K4SiCN4 (space group C2/m, #12) was studied in GGA-PBEsol (remark: doubtful), where its static relative permittivity equals 8.3.

Within r2SCAN+D4, Zn2Ga2O5 (space group R3m, #160) is found to have a static relative permittivity of 12.0.

LiAlSe2 (space group I-42d, #122) was studied in r²SCAN, where its static relative permittivity equals 6.9.

Within GGA-PBEsol, Ca3PbF8 (space group Pm-3m, #221) (-0.8% isotropic strain within the (001) plane) is found to have a static relative permittivity of 10.7.

Within GGA-PBEsol, MgSiO3 post-perovskite (+2% strain along the [010] axis, no transverse cell relaxation) is found to have a static relative permittivity of 15.7. Experimentally, unstrained MgSiO3 (enstatite, Pbca) has a static permittivity of 8 (typical rounded value, at MHz to GHz).

Within GGA-PBEsol, KHg2AlS4 (space group I222, #23) is found to have a static relative permittivity of 10.5.

HP-Bi2O3 (-0.8% isotropic strain within the (0001) plane) was studied in r²SCAN, where its static relative permittivity equals 40.6. In experiments on unstrained Bi2O3 (P21/c), the static permittivity is 40.

Within GGA-PBEsol, α-Ge3N4 (+2.4% strain along the [11-20] axis, no transverse cell relaxation) is found to have a static relative permittivity of 10.1. Experimentally, Ge3N4 (amorphous) has a static permittivity of 8 (film, vapor deposited, average over growth temperatures).

MgZn2STeSe (space group C2, #5) was studied in r²SCAN, where its static relative permittivity equals 8.9.

Sr3Be3SbAs2H3 (space group R3) was studied in GGA-PBEsol, where its static relative permittivity equals 14.0.

LiInSe2 (space group P-4m2, #115) was studied in GGA-PBEsol (remark: doubtful), where its static relative permittivity equals 9.5. In the lab, LiInSe2 (orthorhombic, Pna21) shows a static permittivity of 8.5.

zircon-type HfSiO4 (+2% isotropic strain within the (001) plane) was studied in GGA-PBEsol, where its static relative permittivity equals 12.4. In experiments on unstrained HfSiO4 (I41/amd), the static permittivity is 9.71 (powder, LCR meter at 1 MHz).

Within r²SCAN, RbCdClBr2 (space group P21/m, #11) (+1.5% isotropic strain within the (001) plane) is found to have a static relative permittivity of 8.7.

Cs2MgH4 (space group I4/mmm, #139) (+1.2% isotropic strain within the (100) plane) was studied in GGA-PBEsol, where its static relative permittivity equals 8.9.

Within GGA-PBEsol, BeO (space group I4/m) is found to have a static relative permittivity of 6.2. When BeO (P63mc) is measured, the static permittivity is 7.35 (293 K, dielectric measurement at 2 MHz).

Within r2SCAN+D4, CsK3Cl4 (space group Cmmm, #65) is found to have a static relative permittivity of 5.3.

GeO2 (space group I-42d, #122) was studied in r2SCAN+D3(BJ), where its static relative permittivity equals 4.9. In experiments on GeO2 (P42/mnm), the static permittivity is 14.5 (single crystal, in the basal plane, infrared reflectance).

Within GGA-PBEsol, CdGa4P4Se (space group R3m, #160) (-0.5% uniaxial strain parallel to [0001]) (remark: doubtful) is found to have a static relative permittivity of 12.8.

Within GGA-PBEsol, FrRb3Te2 (space group P-4m2, #115) is found to have a static relative permittivity of 6.3.

LaLuO3 (space group P-6m2, #187) was studied in r2SCAN+D3(BJ), where its static relative permittivity equals 13.2. In experiments on LaLuO3 (perovskite, Pnma), the static permittivity is 22 (single crystal).

Within GGA-PBEsol, InAlO3 (space group R3c, #161) is found to have a static relative permittivity of 13.3.

Within GGA-PBEsol, Li2Ba2ZrS5 (space group C2/m, #12) (-1% isotropic strain within the (001) plane) (remark: doubtful) is found to have a static relative permittivity of 25.1.

Within r²SCAN, In2TeSSe (space group Cc) is found to have a static relative permittivity of 8.4.

Mg2SO (space group Cmmm, #65) (+5.4% shear, axes [010] and [100]) was studied in r²SCAN, where its static relative permittivity equals 6.5.

Within r²SCAN, Mg2AgAlSe4 (space group I-42m, #121) is found to have a static relative permittivity of 7.4.

Ba3GeO5 (space group P-43m, #215) was studied in r2SCAN+D3(BJ)-ATM, where its static relative permittivity equals 15.3.

Ga2S2Te (space group I41md) (+1.5% biaxial strain in the (110) plane, other dimensions held) was studied in r²SCAN, where its static relative permittivity equals 8.3.

Cs2SnCl2I2 (space group I4/mmm) was studied in GGA-PBEsol (remark: doubtful: two programs disagree under PBEsol), where its static relative permittivity equals 24.8.

Within GGA-PBEsol, HfZrO4 (space group P-4m2, #115) (under 10 GPa pressure) is found to have a static relative permittivity of 32.5. Experimentally, Hf0.5Zr0.5O2 (alloy) has a static permittivity of 61 (10 nm film, 1 kHz, zero bias, oxygen-deficient (0.1 s ozone dose), mixed orthorhombic/tetragonal, small-signal capacitance).

Within r²SCAN, Zn3STe2 (space group Cc, #9) is found to have a static relative permittivity of 10.3.

CsCuS (space group Cmcm, #63) (-1.2% uniaxial strain parallel to [010]) was studied in r²SCAN, where its static relative permittivity equals 7.2.

KNa2SbSe3S (space group Cm, #8) was studied in GGA-PBEsol (remark: doubtful), where its static relative permittivity equals 11.5.